Computed values

compound	symmetry	system	method	remark	result	expt.
K3TaSb2O9	P-3m1, No. 164	-	MACE-MPA-0+D3(BJ) (machine-learned potential)	-	lowest ω_opt(Γ) (< 0 if imaginary) 134.4 cm^-1	-
iridium oxide Ir3O4	Fd-3m, No. 227	-	DFT-PBE	-	calculated density 12.24 g/cm^3; mean nearest-neighbour distance 2.091 Å; lattice parameter a 8.858 Å; mean first-shell distance ⟨R⟩ for the Ir site 2.102 Å	-
CsCl-type potassium bromide	-	-	DFT-HSE06	-	calculated band gap 5.17 eV	KBr (Fm-3m): band gap = 7.5 eV
SrCaSn2O6	I-42m	-	DFT (LDA)	-	E_f -2.56 eV atom⁻¹	-
Re2Se3Te	P3m1, No. 156	-	PBE+D3(BJ)	-	calculated density 9.992 g/cm^3; mean nearest-neighbour distance 2.548 Å; lattice parameter a 3.315 Å; c 12.87 Å; mean bond length between the Re site and its 6 nearest neighbours 2.572 Å	-
PbSi5Ge4C2	Cm, No. 8	+1.5% isotropic strain within the (001) plane	PET-OMat-S (machine-learned potential)	-	strain energy Es 4.470 meV/atom; average of the two in-plane principal stresses (tension taken as positive) 2.460 GPa	-
Na4MgTe2Cl2	I4/mmm	-0.75% uniaxial strain along [110]	DFT (LDA)	-	calculated band gap 0.51 eV	-
tin carbide SnC7	Cm, No. 8	-	PET-OMat-S (machine-learned potential)	-	volume per atom 10.7 Å³ per atom	-
In2GaAlO6	Cm	-	DFT-PBE	-	minimum first-shell distance around O 1.846 Å; maximum distance from O to its first-shell neighbors 2.213 Å	-
Hf3NbC2N2	Cm, No. 8	uniaxially strained by -4.5% along [001], zero transverse strain	DFT-PBE	-	mean nearest-neighbour distance 2.197 Å; minimum first-shell distance around Nb 2.156 Å; maximum distance from Nb to its first-shell neighbors 2.312 Å	-
hexagonal tungsten mononitride	P-6m2, No. 187	+1.6% isotropic strain within the (0001) plane	DFT-PBE	-	calculated band gap 0.00 eV	-
LiTaO3	Pnma	-	TPSS	doubtful: it includes the strain energy of another functional's geometry	E_f -2.61 eV atom⁻¹	LiTaO3 (rhombohedral, R3c): formation enthalpy = -1416 kJ/mol (powder, 298 K, oxide melt solution calorimetry with thermochemical cycle)
Pb3CdSeTe3	Pmmm, No. 47	under uniaxial strain of -2.4% in the [010] direction	GFN1-xTB (tight binding)	without LO-TO splitting	highest optical phonon frequency at Γ 163 cm^-1	-
bronze-phase titanium(IV) oxide	-	+0.75% isotropic strain within the (100) plane	MACE-MPA-0 (machine-learned potential)	-	strain energy Es 1.032 meV/atom; average of the two in-plane principal stresses (tension taken as positive) 1.772 GPa	-
sodium bismuth telluride NaBiTe2	P4/mmm, No. 123	-	rSCAN	-	calculated band gap 0.00 eV	-
Ru2NiSi6	Immm	-	DFT-r2SCAN	-	mean density of states in a window of roughly ±0.2 eV centred on EF 0.310 states/eV per atom	-
hexagonal WC	P-6m2	-0.5% biaxial strain in the (0001) plane	DFT-PBE	-	out-of-plane strain ε⊥ for the (0001) orientation 0.183 %	-
zinc-blende HgSe	F-43m	at 0.5 GPa	PET-MAD-S 1.6 (machine-learned potential)	-	volume per atom 29.5 Å³ per atom	HgSe (F-43m) at ambient pressure: volume = 27.98 Å³/atom (diffraction)
silver copper manganese antimonide AgCuMn2Sb2	P-4m2, No. 115	+1.5% isotropic strain within the (001) plane	DFT-PBEsol	-	magnetic moment 0.00 μB per atom	-
GeBi2Se2Te2	R3m, No. 160	-	rVV10	-	volume per atom 31.3 Å³ per atom	-
Co5Cu3 intermetallic	P-6m2, No. 187	+2.4% isotropic strain within the (0001) plane	EAM (force field)	-	volume per atom 11.8 Å³ per atom	-
NaScMn4As4	C2/m	+1% biaxial strain in the (010) plane	DFT-PBEsol	-	maximum distance from As to its first-shell neighbors 3.012 Å; out-of-plane strain ε⊥ for the (010) orientation -1.138 %	-
BST 50/50 (BaSrTi2O6)	Imm2, No. 44	-	GW (G0W0@PBE)	-	calculated smallest direct gap 3.554 eV	BaSrTi2O6 (alloy, Pm-3m): smallest direct gap = 3.96 eV (film, optical transmittance)
Hf2CN	Pm, No. 6	+2.4% shear deformation between [001] and [100]	DFT-r2SCAN	-	mean nearest-neighbour distance 2.254 Å; minimum first-shell distance around C 2.237 Å; maximum distance from C to its first-shell neighbors 2.342 Å	-